Within DFT-r2SCAN, the (201) surface of La2C2Se (C2/c) is found to have a surface energy per unit area of 0.80 J/m².
Within DFT-HSE06, low quartz (SiO2) is found to have a theoretical smallest direct gap of 8.08 eV. Measurements on SiO2 (P42/mnm) find an optical gap of 8.75 eV (single crystal, 290 K, optical absorption threshold).